{"formula": "HfO2", "sg": "Pbcn", "xc": "r2SCAN", "theoretical direct band gap [eV]": 5.33, "observed": "HfO2 (monoclinic, P21/c): smallest direct gap = 5.61 eV (powder, 300 K, diffuse reflectance)"}
{"formula": "2H-BaNiO3", "sg": "P63/mmc", "xc": "HSE06", "theoretical direct band gap [eV]": 3.25}
{"formula": "AuAlWO6", "sg": "C2/m", "xc": "r2SCAN", "theoretical direct band gap [eV]": 1.22}
{"formula": "Ag3F8", "sg": "P21/c", "xc": "HSE06", "theoretical direct band gap [eV]": 1.61}
{"formula": "RuPoBr6", "sg": "P-31c", "xc": "HSE06+D3", "theoretical direct band gap [eV]": 1.89, "density ρ [g cm⁻³]": 5.65}
{"formula": "BaSrAlNbO6", "sg": "F-43m", "xc": "HSE06", "theoretical direct band gap [eV]": 4.49}
{"formula": "Ag2Th2N2TeSe", "sg": "P4/nmm", "xc": "HSE06", "theoretical direct band gap [eV]": 1.34}
{"formula": "BaFe2TiO6", "sg": "R3m", "xc": "r2SCAN+U", "theoretical direct band gap [eV]": 0.46}
{"formula": "Na4Mn2Sc3RhO10", "sg": "P3m1", "xc": "HSE06", "theoretical direct band gap [eV]": 2.60, "density ρ [g cm⁻³]": 4.25, "energy relative to competing phases [meV atom⁻¹]": 46}
{"formula": "CsI2Cl", "sg": "R3m", "xc": "r2SCAN", "theoretical direct band gap [eV]": 2.32}
{"formula": "LaAl3O6", "sg": "C2/c", "xc": "r2SCAN+rVV10", "theoretical direct band gap [eV]": 5.26}
{"formula": "Mg2Al4ZrSiN8", "sg": "P1", "xc": "r2SCANh", "theoretical direct band gap [eV]": 4.68, "theoretical energy gap including spin-orbit interaction [eV]": 4.43, "density ρ [g cm⁻³]": 3.60, "energy relative to competing phases [meV atom⁻¹]": 80}